First-principles data

compound, space group, system, functional, result, measured
InGa5As3Sb3, Pm, "neutral indium-on-arsenic antisite defect (site 3 of 3), 24 atoms per supercell", r2SCAN, mean outward shift of the defect site's first shell of neighbours 0.101 Å; largest shift of a host atom 0.133 Å, -
ordered Mg0.25Cd0.75Te, Pm-3m, -, LDA, density of states within about 0.4 eV of the Fermi level 0.417 states/eV per atom; energy of mixing from CdTe and MgTe in the Fm-3m structure 6.482 meV/atom, -
TiSi3C4, Amm2, -, r2SCAN, lattice constant a 3.132 Å; lattice constant b 6.314 Å; lattice constant c 8.919 Å, -
M-gadolinium niobate, -, -, TASK, calculated widest gap near the Fermi level 4.475 eV; calculated gap between filled and empty levels 4.475 eV, "band gap = 4.93 eV (monoclinic fergusonite, powder, UV-vis diffuse reflectance)"
La3GeS2, Immm, -, r2SCAN+SOC, volume 27 Å³ per atom, -
Pt9ZnIn2, P4/mmm, "neutral platinum monovacancy (site 1 of 4), 24 atoms per supercell", r2SCAN, mean outward shift of the defect site's first shell of neighbours -0.046 Å; largest shift of a host atom 0.072 Å, -
BaPbTa2O6, Cmmm, "nitrogen-for-oxygen substitution (6-fold site), 1 in every 18 substituted", vdW-DF2, substitution energy 2.4 eV, -
Co3IrPt4Si4, I-42m, -, SOGGA11, volume 13 Å³ per atom, -